Simulation summary

GeTiO3 (space group R-3) was studied in DFT (PBEsol), where its mean atomic volume equals 14.0 Å3/atom.
Co2Ni3Si10 (space group Immm) (+1.5% shear strain between [100] and [001]) was studied in SevenNet-l3i5 (machine-learned potential), where its ΔE vs. the undeformed cell equals 0.175 meV per atom and its shear component of the stress tensor equals 0.287 GPa.
Within PBE+D3(BJ), Mo2V2S5Se3 (space group P3m1) (+1.6% uniaxial strain along [1-100]) is found to have a mean atomic volume of 18.0 Å3/atom.
Within r²SCAN+rVV10, TiMoAlC (space group P-3m1) (+3% biaxial strain in the (0001) plane) is found to have a frequency of the lowest Γ-point optical mode (negative values denote imaginary frequencies) of 95.77 cm⁻¹.
Within SevenNet-l3i5 (machine-learned potential), MoLiKCl$_6$ (space group No. 216) is found to have a mean atomic volume of 26.1 Å3/atom.
Within DFT (r2SCAN), Hg$_2$CdSeTe$_2$ (space group No. 156) is found to have a frequency of the lowest Γ-point optical mode (negative values denote imaginary frequencies) of 18.78 cm⁻¹.
Within DFT (LDA), Al$_4$RhPt (space group No. 123) (+3% uniaxial deformation along [100]) is found to have a density of states N(E) averaged over approximately E$_F$ ± 0.2 eV of 0.420 states/eV per atom.
SnAl$_2$SrO$_6$ (space group No. 155) (external pressure of 12 GPa) was studied in PET-OMAD-S (machine-learned potential), where its mean atomic volume equals 9.8 Å3/atom.
Pb2SnTiS6 (space group Amm2) was studied in hybrid DFT (HSE06), where its computed band gap equals 1.91 eV.
SiHfCN (space group No. 123) was studied in DFT (PBE), where its formation energy from the elements equals -0.41 eV atom⁻¹.
Y2Si3O9 (space group P63/mcm) was studied in DFT (LDA), where its mean atomic volume equals 13.0 Å3/atom.
wurtzite InN (-3% (10$\bar{1}$0) biaxial strain, out-of-plane dimension fixed) was studied in PET-OMat-S (machine-learned potential) (remark: without LO-TO splitting), where its maximum zone-center phonon frequency (no LO-TO splitting) equals 586 cm⁻¹. In experiments on InN (F-43m), the highest zone-centre phonon is 457 cm⁻¹ (film, Raman scattering).